DFT results

1. α-PbO2-type GeO₂: r2SCAN meta-GGA magnetization M 0.00 Bohr magnetons per atom
2. Tl₃BrF₂ in Cmcm, #63: GGA-PBEsol E_form -1.34 eV atom⁻¹
3. Ra₂PaSbO₆ in R3, #146: r2SCAN meta-GGA volume per atom 17.7 Å^3/atom
4. L21 Rh₂TiSn: GGA-PBE E_form -0.64 eV atom⁻¹
5. ThRhGe in Pnma, #62: r2SCAN meta-GGA E_form -0.95 eV atom⁻¹
6. HTT La₂NiO₄, element: Ni: r²SCAN+U+V average Hubbard interaction ⟨U⟩ by the linear-response (LR) method at the r2SCAN level 7.31 eV, average intersite interaction V with the ligands from r2SCAN linear-response theory 0.78 eV
7. AgCl in P63/mmc: GGA-PBE volume per atom 26.4 Å^3/atom [experiment: AgCl (Fm-3m): volume 21.33 Å³/atom (diffraction)]
8. K₂Ho₄O₇ in R32, #155: r2SCAN meta-GGA volume per atom 23.6 Å^3/atom
9. Er₂TiRe₂Si₃ in Cmcm, #63: r2SCAN meta-GGA (remark: 4f levels left out) computed band-gap energy 0.00 eV
10. Cs3MnS4 in P-421c: GGA-PBE volume per atom 36.6 Å^3/atom
11. (AsClF₂)(AsCl₂F) in P1, #1: r2SCAN meta-GGA magnetization M 0.00 Bohr magnetons per atom
12. Be2GaPTe2 in P63mc: HSE06 hybrid DFT computed minimum direct band gap 1.89 eV